PdTeSe in P3m1, 1/1 SL by r2SCAN+D3(BJ) → atomic volume 22 Å³ per atom
intermetallic Ta8CuAuGa2 in P42_12, 2/2 SL by DFT (r2SCAN) → atomic volume 17 Å³ per atom
intermetallic Pt3Cu2 in R-3m by MACE-MPA-0 (machine-learned potential) → atomic volume 14 Å³ per atom
intermetallic PtMn2Ni2 in P4/m, 1/1 SL by DFT (r2SCAN) → atomic volume 13 Å³ per atom
intermetallic TaCoPtAl in Pmma by DFT (PBEsol) → atomic volume 14 Å³ per atom
PtAuIn3 in P2/c, 2 + 2 superlattice by DFT (PBEsol) → atomic volume 21 Å³ per atom
lanthanum lutetium potassium fluoride (LaLuK2F8) in P4/mmm, 2/2 SL by SevenNet-l3i5 (machine-learned potential) → atomic volume 16 Å³ per atom
platinum tin oxide (PtSnO) in Pca2_1 by DFT (r2SCAN) → atomic volume 16 Å³ per atom
Ti2SeS in P-6m2, 2/2 SL by GFN1-xTB (tight binding) → atomic volume 17 Å³ per atom
cesium barium antimonide (CsBaSb) in P6_3/mmc by TPSS → atomic volume 43 Å³ per atom
Rb2AlGaS4 in Pm, 2 + 2 superlattice by DFT (r2SCAN) → atomic volume 32 Å³ per atom
copper chromium telluride (CuCrTe2) in R-3m by DFT (r2SCAN) → atomic volume 28 Å³ per atom
CsAuSeS in Pmc21, 2 + 2 superlattice by MACE-MPA-0 (machine-learned potential) → atomic volume 33 Å³ per atom
intermetallic Sc4AuAg2Cd in R-3m by hybrid DFT (HSE06) → atomic volume 20 Å³ per atom
LaZr2Si in Cmcm by DFT (r2SCAN) → atomic volume 25 Å³ per atom
SnPbO2 in Pmn21, 2 + 2 superlattice by r2SCAN+rVV10 → atomic volume 19 Å³ per atom
Hf3Ru2Ir in P4/mmm by DFT (PBEsol) → atomic volume 17 Å³ per atom
intermetallic HfScRu in Pmmm, 1/1 SL by PET-OMAD-S (machine-learned potential) → atomic volume 18 Å³ per atom
intermetallic Zr4FeCo in I422 by DFT (r2SCAN) → atomic volume 19 Å³ per atom
scandium zirconium phosphide (ScZrP2) in R-3m by PET-OMat-S (machine-learned potential) → atomic volume 19 Å³ per atom
AuRhO2 in R-3m by DFT (r2SCAN) → atomic volume 13 Å³ per atom
Lu2H2ClI3 in P3m1 by rVV10 → atomic volume 24 Å³ per atom
niobium iridium silicide (NbIrSi) in Pnma by DFT (r2SCAN) → atomic volume 15 Å³ per atom; vs measured: volume = 14.76 Å³/atom (diffraction)
GeInBiSe in P3m1 by r2SCAN+D3(BJ) → atomic volume 30 Å³ per atom